Simulation summary

| compound | space group | system | experiment | method | remark | result |
|---|---|---|---|---|---|---|
| Ga<sub>3</sub>AlPAs<sub>3</sub> | R3m | - | - | MACE-MPA-0 (machine-learned potential) | - | frequency of the lowest Γ-point optical mode (negative values denote imaginary frequencies) 51.36 cm^-1 |
| ScIn<sub>2</sub>AlO<sub>6</sub> | C2/m | - | - | HSE12s | - | calculated energy band gap 3.60 eV |
| MgZnO<sub>2</sub> | Pmmn | +3% isotropic strain within the (100) plane | - | GGA-PBEsol | - | frequency of the lowest Γ-point optical mode (negative values denote imaginary frequencies) 124.5 cm^-1; average lattice thermal conductivity at 300 K 7.011 W m⁻¹ K⁻¹; direction-averaged lattice contribution to the thermal conductivity at 300 K with every element isotopically pure 7.077 W m⁻¹ K⁻¹ |
| PdPtS4 | P2/m | - | - | SCAN+rVV10 | - | E<sub>mix</sub> (ref. PdS<sub>2</sub> and PtS<sub>2</sub>, both P-3m1) 0.661 meV per atom |
| CaB<sub>2</sub>SiS<sub>6</sub> | P1 | - | - | HSE | - | calculated minimum direct band gap 3.818 eV |
| LaSi<sub>3</sub>Ge<sub>2</sub> | Imm2 | - | - | SOGGA11 | - | atomic volume 20.1 A^3/atom |
| CoPt<sub>2</sub>Ni | P2/m | - | - | EAM (force field) | - | Voigt–Reuss–Hill shear modulus 62.40 GPa; modulus of elasticity (Hill average) 171.2 GPa; polycrystalline Poisson's ratio ν (Hill average) 0.371; longitudinal wave velocity of the polycrystalline aggregate 4.302 km/s; transverse acoustic velocity v<sub>T</sub> in polycrystalline form 1.946 km/s; θ<sub>D</sub> from elastic constants 279.3 K |
| V<sub>6</sub>IrAu | Pm-3 | - | - | MACE-MPA-0 (machine-learned potential) | - | heat of formation -0.26 eV atom⁻¹ |
| SnB<sub>2</sub>TiO<sub>6</sub> | R-3 | - | - | rev-vdW-DF2 | - | harmonic average of the effective mass of holes over crystal directions 1.081 m0 |
| PbSiO4 | P2221 | - | - | HSE | - | heat of formation -1.69 eV atom⁻¹ |
| AlGaN<sub>2</sub> | P-4m2 | - | - | HSE | - | calculated minimum direct band gap 4.077 eV |
| ScZrTaO<sub>6</sub> | P4<sub>2</sub>nm | -2.4% isotropic strain within the (001) plane | - | B1WC | - | calculated minimum direct band gap 4.895 eV |
| Ge2N2O | Cmc21 | -0.8% biaxial strain in the (001) plane | Ge2N2O (phase not stated): refractive index 1.8 (film, GeO2 layer nitrided by long ammonia anneal) | HSE06+BSE | - | 589 nm refractive index with excitonic contributions included 2.029 |
| YTi<sub>2</sub>AlC | P4/mmm | - | - | HSE | doubtful: it includes the strain energy of another functional's geometry | heat of formation -0.47 eV atom⁻¹ |
| Ga<sub>4</sub>N<sub>3</sub>P | Cm | - | - | r²SCAN | - | calculated energy band gap 0.00 eV |
| SrZn<sub>2</sub>N<sub>2</sub> | P-3m1 | - | - | PET-OMAD-S (machine-learned potential) | - | bulk modulus K 120 GPa |
| monoclinic Zn₂K₃RbAs₂H₂ | Pm | uniaxial [001] strain of -3.6% | - | GGA-PBEsol | - | calculated energy band gap 1.61 eV |
| ScIn<sub>3</sub>Se<sub>6</sub> | R3 | - | - | SevenNet-l3i5 (machine-learned potential) | without LO-TO splitting | highest-frequency Γ mode without LO–TO splitting 207 cm^-1 |
| Zr<sub>2</sub>Mo<sub>3</sub>Ir | R-3m | [11-20]–[1-100] shear strain: +1.5% | - | PET-MAD-S 1.6 (machine-learned potential) | - | total energy per atom referenced to zero strain 0.753 meV per atom; tangential stress 0.943 GPa |
| HfZrGe<sub>2</sub>O<sub>8</sub> | Cm | at p = 20 GPa | - | optB88-vdW | - | calculated energy band gap 4.05 eV |
| Na<sub>2</sub>GaAlO<sub>4</sub> | I-4 | - | - | HSE06+BSE | - | 589 nm refractive index with excitonic contributions included 1.784 |
| wurtzite BeO | P6<sub>3</sub>mc | - | shear modulus 143 GPa (density 2.84 g/cm3, not fully dense), Young's modulus 400 GPa (ceramic, hot-pressed), C11 460.6 GPa (bromellite, single crystal), C12 126.5 GPa (wurtzite, single crystal, 298 K, adiabatic), C13 88 GPa (bromellite), C33 491.6 GPa (single crystal, 300 K) | GGA-PBEsol | - | Voigt–Reuss–Hill shear modulus 154.1 GPa; modulus of elasticity (Hill average) 373.8 GPa; C11 435.7 GPa; C12 125.5 GPa; C13 89.22 GPa; C33 474.7 GPa |
| Ca<sub>2</sub>La<sub>2</sub>Ir | P4/mmm | - | - | PET-OMAD-S (machine-learned potential) | - | atomic volume 36.0 A^3/atom |
| Al<sub>3</sub>P<sub>2</sub>Sb | P3m1 | uniaxial strain ε = -0.8% along [11-20] | - | mBEEF | - | total energy per atom referenced to zero strain 0.575 meV per atom; uniaxial tensile stress (negative in compression) -0.969 GPa |